Calculated properties

PET-OMAD-S+D3(BJ) (machine-learned potential) gives BaMgPF (P4/nmm) a mean atomic volume of 20.8 A^3/atom. r²SCAN-L predicts that the Nb-Cr-Cu compound Nb2CrCu (#225) has a mean atomic volume of 15.0 A^3/atom. r²SCAN+SOC predicts that the vanadium boride VB3 (#166) has a formation energy of -0.42 eV per atom. GGA-PBEsol predicts that Li7P (Fm-3m) has a calculated bandgap of 0.00 eV. PET-OMat-S (machine-learned potential) predicts that the Hf-Pt compound HfPt (#51) has a mean atomic volume of 18.4 A^3/atom. Experiment gives HfPt (Pm-3m) a volume of 16.85 Å³/atom (diffraction). SevenNet-l3i5 (machine-learned potential) gives the Pd-Au compound PdAu5 (#65) (in the NiAu5 lattice) a minimum optical phonon frequency ω_min at the Γ point (imaginary modes negative) of 69.42 cm⁻¹. HSE predicts that the ruthenium zinc aluminum germanide Ru4Zn2AlGe (#123) (remark: doubtful: it includes the strain energy of another functional's geometry) has a formation energy of -0.28 eV per atom. r²SCAN gives the cesium zinc fluoride Cs2ZnF5 (#123) ((001)-plane biaxial strain: -2%) a minimum optical phonon frequency ω_min at the Γ point (imaginary modes negative) of 57.55 cm⁻¹. SevenNet-l3i5+D3(BJ) (machine-learned potential) predicts that the potassium rubidium palladium oxide KRbPdO2 (#12) has a formation energy of -1.06 eV per atom. r²SCAN predicts that Au2SrSiSSe3 (#1) has a conduction-band effective mass of 0.29 m₀. GGA-PBEsol gives the magnesium aluminum boride Mg3AlB8 (#191) an electronic DOS in a window of about ±0.4 eV centered on the Fermi energy of 0.181 states/eV per atom, a modulus of rigidity (Hill average) of 130.9 GPa, a VRH-averaged elastic modulus E of 309.8 GPa, an elastic constant C11 of 491.4 GPa, an elastic constant C12 of 68.35 GPa and an elastic constant C13 of 18.73 GPa. HSE gives the Rh-Pd-Zn compound RhPd3Zn4 (#123) an electronic DOS in a window of about ±0.2 eV centered on the Fermi energy of 0.169 states/eV per atom.